formula  space group  case  method  remark  net spin moment [μB per atom]  experiment
hexagonal Ga3La8Mn  P63mc, no. 186  -  DFT (PBE)  -  0.0  -
trigonal Pb2S6VZr  P-3m1, no. 164  -  optB86b-vdW  -  0.1  -
MgNiFe4O8  R3m  +1.12% shear strain between [11-20] and [0001]  DFT (PBE)  doubtful  0.8  MgNiFe4O8 (alloy, Fd-3m): saturation moment per atom = 0.2132 μB (nanostructure, 5 K, SQUID saturation magnetization)
cubic GaPt2Re  Fm-3m, no. 225  at the lattice parameters of Pt2MnGa  DFT-LDA  -  0.0  -
YCrO3  Pnma  spins alternating (010) planes  DFT (PBE)  -  0.0  -
monoclinic Co2CuRu  Cm, no. 8  +3% equibiaxial strain in (100)  DFT-LDA  -  0.8  -
tetragonal CoLiO4P  I-4, no. 82  -  DFT (PBE)  -  0.4  CoLiO4P (olivine, orthorhombic, Pnma): saturation moment per atom = 0.5143 μB (along b, pulsed-field magnetization)
hexagonal Ag3EuPd2  P6322, no. 182  -  PBE+U  -  1.2  -
Lu3Cr6NiC2  Cmcm  -  DFT (PBE)  -  0.0  -
monoclinic HfNbO8V2  P2, no. 3  spins antiparallel between neighbouring (001) planes  optB86b-vdW  -  0.0  -
orthorhombic HfNiO4Rb  Imm2, no. 44  -  DFT (r2SCAN)  -  0.0  -
rhombohedral FOTi  R-3m, no. 166  -1% equibiaxial strain in (0001)  SCAN  -  0.3  -
cubic Cr3N4Ti  Pm-3m, no. 221  -  DFT (PBEsol)  not the ground state  0.9  -
cubic BaO6RuSrTi  F-43m, no. 216  -  DFT (PBEsol)  -  0.2  -
cubic FeHfO6Sr2  Fm-3m, no. 225  -  DFT (PBEsol)  -  0.2  -
CoO2  -  2D form, uniaxially strained in-plane by +3.2%, normal to a shortest lattice vector, remaining dimensions unchanged  DFT (r2SCAN)  -  0.3  -
tetragonal FeInMo  I4mm, no. 107  -  DFT (PBEsol)  -  0.4  -
monoclinic CoF8K2Mn  P21/c, no. 14  -  PBE+U  -  0.0  -
orthorhombic F7Fe2K2Na  Ccce, no. 68  -  PBE+U  -  0.0  -
L21 FeRu2Sn  -  -  DFT (r2SCAN)  -  1.1  saturation moment per atom = 0.825 μB (Heusler, 77 K, in a field of 7 kOe)
orthorhombic CrLiO5V  Pmn21, no. 31  -  DFT (r2SCAN)  -  0.2  -
tetragonal NbO4Ti  P-4m2, no. 115  at 6 GPa  optB88-vdW  -  0.2  -
monoclinic NiO6TiY2  P21/c, no. 14  -  PBE+U  -  0.2  -
EuGaO3  C2/m  +1.6% uniaxial strain along [100]  DFT (r2SCAN)  -  1.2  -
tetragonal BiCl2PrTe2  P4mm, no. 99  -0.5% uniaxial deformation along [110]  PBE+D3(BJ)  -  0.3  -
L12 GeNi3  -  at the lattice parameters of Ni3Si  DFT (PBEsol)  -  0.0  -
tetragonal AsBiFe2K  I4mm, no. 107  -  WC  -  0.8  -
tetragonal Bi3Eu  P4/mmm, no. 123  +1.5% equibiaxial strain in (001)  DFT (r2SCAN)  -  0.0  -
rhombohedral CrInO3  R3c, no. 161  +2% equibiaxial strain in (10-10)  DFT (PBEsol)  -  0.6  -
monoclinic Ni3Pd2  C2/m, no. 12  FM ordering  PW91  -  0.6  -
Se2V  -  2D form, under an in-plane biaxial strain of +1.6%  hybrid DFT (HSE06)  not the ground state  0.4  -
YFeNi3B  P6/mmm  -  DFT (PBE)  -  0.0  -